r2SCAN + SOC predicts that C4H7N3O3 in P21/c, monoclinic has a r²SCAN bandgap including SOC of 4.09 eV.
r2SCAN + SOC predicts that lanthanum orthoborate (LaBO3) in R3m, rhombohedral has a r²SCAN bandgap including SOC of 4.40 eV.
r2SCAN + SOC gives Cu2MgSe2 in Pnnm, orthorhombic a r²SCAN bandgap including SOC of 0.50 eV.
r2SCAN + SOC gives PdAlPaO6 in P312, trigonal a r²SCAN bandgap including SOC of 2.00 eV.
r2SCAN + SOC predicts that CaCuCl3 in C2/c, monoclinic has a r²SCAN bandgap including SOC of 2.55 eV.
r2SCAN + SOC gives ordered Cs0.5Na0.5Br in P4/nmm, tetragonal a r²SCAN bandgap including SOC of 4.78 eV.
r2SCAN + SOC predicts that Rb6ZnBr8 in R-3, rhombohedral has a r²SCAN bandgap including SOC of 3.90 eV.
r2SCAN + SOC predicts that Sr3InP3 in Cmce, orthorhombic has a r²SCAN bandgap including SOC of 1.06 eV.
r2SCAN + SOC gives CsMgPO4·6H2O in F-43m a r²SCAN bandgap including SOC of 5.33 eV.
r2SCAN + SOC predicts that C5H5N2NaO4 in P-1, triclinic has a r²SCAN bandgap including SOC of 1.95 eV.
r2SCAN + SOC gives Ba2BiInO6 in Pn-3, cubic a r²SCAN bandgap including SOC of 0.47 eV.
r2SCAN + SOC gives CsMg2Zn2P3 in Pmmm, orthorhombic a r²SCAN bandgap including SOC of 1.44 eV.
r2SCAN + SOC gives C14H15N5S in P-1, triclinic a r²SCAN bandgap including SOC of 1.63 eV.
r2SCAN + SOC predicts that TlCdBr2F in P21/m, monoclinic has a r²SCAN bandgap including SOC of 3.57 eV.
r2SCAN + SOC gives monoclinic lithium metavanadate a r²SCAN bandgap including SOC of 3.42 eV. When LiVO3 (C2/c) is measured, the band gap is 3.1 eV (powder, 295 K, diffuse reflectance).
r2SCAN + SOC gives RaPdO3 in P63/mmc a r²SCAN bandgap including SOC of 1.66 eV.
r2SCAN + SOC gives LiGeF5 in C2/c a r²SCAN bandgap including SOC of 6.55 eV.
r2SCAN + SOC gives BaSn2O3 in Cmcm, orthorhombic a r²SCAN bandgap including SOC of 0.99 eV.
r2SCAN + SOC gives Y4N2S3 in Pnnm, orthorhombic a r²SCAN bandgap including SOC of 1.50 eV.
r2SCAN + SOC predicts that BaInAlF6 in P3m1, trigonal has a r²SCAN bandgap including SOC of 4.45 eV.
r2SCAN + SOC predicts that Rb2HgPo in Fm-3m, cubic has a r²SCAN bandgap including SOC of 1.47 eV.
r2SCAN + SOC predicts that MgSn2O5 in Cmcm, orthorhombic has a r²SCAN bandgap including SOC of 2.63 eV.
r2SCAN + SOC gives Ba2WO3F4 in Cc, monoclinic a r²SCAN bandgap including SOC of 4.13 eV.
r2SCAN + SOC predicts that C10H16FeN6O2 in Cc has a r²SCAN bandgap including SOC of 2.36 eV.
r2SCAN + SOC predicts that ordered Cs0.5Rb0.5N3 in I422, tetragonal has a r²SCAN bandgap including SOC of 4.70 eV.
r2SCAN + SOC predicts that TlGaSiF6 in P3m1, trigonal has a r²SCAN bandgap including SOC of 4.68 eV.
r2SCAN + SOC gives Rb3YSb2O6 in P-3m1, trigonal a r²SCAN bandgap including SOC of 3.22 eV.
r2SCAN + SOC gives C11H10O4 in P-1, triclinic a r²SCAN bandgap including SOC of 2.77 eV.
r2SCAN + SOC gives Rb2YNpO6 in Fm-3m, cubic a r²SCAN bandgap including SOC of 1.07 eV.
r2SCAN + SOC predicts that ordered SrTe0.25S0.75 in R-3m, rhombohedral has a r²SCAN bandgap including SOC of 1.61 eV.
r2SCAN + SOC predicts that Fr2KLaF6 in Fm-3m, cubic has a r²SCAN bandgap including SOC of 6.57 eV.
r2SCAN + SOC gives Fr2AgSbCl6 in Fm-3m, cubic a r²SCAN bandgap including SOC of 1.56 eV.